Simulation summary

1. rhombohedral Sn₈Si₇C (space group #160), external pressure of 1 GPa: DFT (r2SCAN) computed band gap 0.0 eV
2. tetragonal GeSnO₂Cl₂ (space group #99): r2SCAN+rVV10 computed band gap 0.0 eV
3. monoclinic Mg₂BaSi₂O₇ (space group #15), +4.5% biaxial (001) strain at constant perpendicular cell length: DFT (r2SCAN) computed band gap 4.8 eV
4. tetragonal ordered GaP₀.₇₅As₀.₂₅ (space group #121), fixed Ga₄P₃Sb cell: optB88-vdW computed band gap 1.0 eV; vs observed: GaP0.75As0.25 (alloy, F-43m): band gap 2.12 eV (300 K, indirect, single-crystal epitaxial film, optical measurement)
5. tetragonal Ir₂YGe₂ (space group #129): hybrid DFT (HSE06) computed band gap 0.0 eV
6. monoclinic C₆H₄S₄ (space group #14), external pressure of 4.5 GPa: SG4 computed band gap 0.8 eV
7. rhombohedral SbSe₂ (space group #166): HSE06+D3(BJ) computed band gap 0.0 eV
8. rhombohedral Ag₂BaSi (space group #160): HISS computed band gap 0.0 eV
9. LaSc3O6 (space group Imm2): DFT-PBEsol computed band gap 3.6 eV
10. rhombohedral Al₃Ga₄SbAs₆ (space group #160): PBEsol+D3 computed band gap 0.0 eV
11. tetragonal PdMgBN (space group #129): hybrid DFT (HSE06) computed band gap 0.0 eV
12. tetragonal Ga₅P₂AsSb₂ (space group #119): HSEsol computed band gap 1.0 eV
13. orthorhombic Pb₂MoTi₃ (space group #65): DFT-PBEsol computed band gap 0.0 eV
14. tetragonal WNb₂HfO₁₀ (space group #75), external pressure of 10 GPa: PBE0 computed band gap 3.9 eV
15. trigonal Sn₄Au₃Co (space group #164): hybrid DFT (HSE06) computed band gap 0.0 eV
16. Ca3SiO (space group Pm-3m): DFT (r2SCAN) computed band gap 0.2 eV; vs observed: Ca3SiO (Pnma): band gap 0.87 eV (powder, diffuse reflectance)
17. monoclinic Mo₂PtSi₂ (space group #12): MS1 computed band gap 0.0 eV
18. RuRh (space group P-3m1), +2% uniaxial strain along [11-20]: DFT (r2SCAN) computed band gap 0.0 eV
19. orthorhombic CoHf₅ (space group #65), fixed Nb₅Co cell: hybrid DFT (HSE06) computed band gap 0.0 eV
20. orthorhombic CuSrO₂ (space group #65): PBEsol+DMFT computed band gap 1.6 eV; vs observed: CuSrO2 (phase not stated): optical gap 1.8 eV
21. orthorhombic Co₂MnCrZr₂ (space group #63), -1.5% equibiaxial strain in (100): hybrid DFT (HSE06) (remark: doubtful: it relaxed to a cell whose proportions differ from the given one's by over 8%) computed band gap 0.0 eV
22. rhombohedral Mg₂AsBiO₆ (space group #146): HSEsol computed band gap 3.8 eV
23. hexagonal GaNb₃C₂ (space group #194): OFR2 computed band gap 0.0 eV
24. rhombohedral WIn₆O₁₂ (space group #148), +5.4% [11̄00]/[0001] shear strain: DFT (r2SCAN) computed band gap 2.6 eV
25. Hf4ZrSSe9 (space group Cm): B3PW91 computed band gap 1.5 eV
26. tetragonal Sn₂RuRhBa (space group #129): HISS computed band gap 0.0 eV
27. A15 RhCr₃, +1% equibiaxial strain in (001): r2SCAN-L computed band gap 0.0 eV; vs observed: unstrained RhCr3 (A15, Pm-3n): band gap 0 eV (a metal, no gap)
28. tetragonal ordered Sr₀.₂Ca₀.₈Ag (space group #123), +0.5% equibiaxial strain in (001): mTASK computed band gap 0.0 eV
29. orthorhombic MoTa₂O₈ (space group #35), +2.4% biaxial (100) strain at constant perpendicular cell length: PBE0@PBE computed band gap 3.5 eV
30. Fe3B (space group I-42m): hybrid DFT (HSE06) computed band gap 0.0 eV
31. monoclinic Sn₂TiWSe₈ (space group #12): DFT-PBEsol computed band gap 0.0 eV
32. orthorhombic Au₄RbFr₃ (space group #47): HSE12+SOC computed band gap 0.9 eV